| Compound | Space group | Case | experimental value | Functional | Calculated band gap [eV] |
|---|---|---|---|---|---|
| monoclinic RbH2PO3S | Cm, #8 | - | - | HSE06 | 5.9 |
| hexagonal zinc telluride | P6422, #181 | +1.5% uniaxial strain along [0001] | unstrained ZnTe (F-43m): band gap = 2.26 eV | WC | 0.6 |
| monoclinic iodine(I) bromide | P21/c, #14 | at 2 GPa | - | rVV10 | 1.0 |
| tetragonal Cs2PdH4 | P42/mnm, #136 | +3.6% uniaxial strain along [001], other dimensions held | - | B3PW91 | 4.6 |
| Ca2Ir | Fm-3m | - | - | PBEsol | 0.0 |
| triclinic HfSe2Cl2 | P-1, #2 | - | - | RS-DDH | 2.7 |
| hexagonal RbIn2TlSe4 | P-6m2, #187 | - | - | WC | 0.7 |
| AlTaO4 | F-43m | - | - | HSE06 | 6.4 |
| SrCaBr4 | Cmmm | - | - | GW (G₀W₀@r2SCAN) | 7.4 |
| tetragonal ScInBiO2 | I4mm, #107 | -2.4% biaxial strain in the (001) plane | - | HSE06 | 0.0 |
| ScInN2 | Pmmm | - | - | HSE06 | 2.3 |
| ZnAlBO4 | I-4 | - | - | HSE06 | 6.0 |
| rhombohedral calcium metastannate | R-3, #148 | -1% uniaxial strain along [11-20] | unstrained CaSnO3 (R-3): band gap = 4.4 eV (powder, optical absorption) | HSE06 | 4.9 |
| tetragonal YCu6Sb | P4/mmm, #123 | - | - | HISS | 0.0 |
| triclinic K2In2Si3GeO12 | P1, #1 | - | - | HSE06 | 5.2 |
| rhombohedral FeAuF6 | R-3, #148 | - | - | BLYP | 0.4 |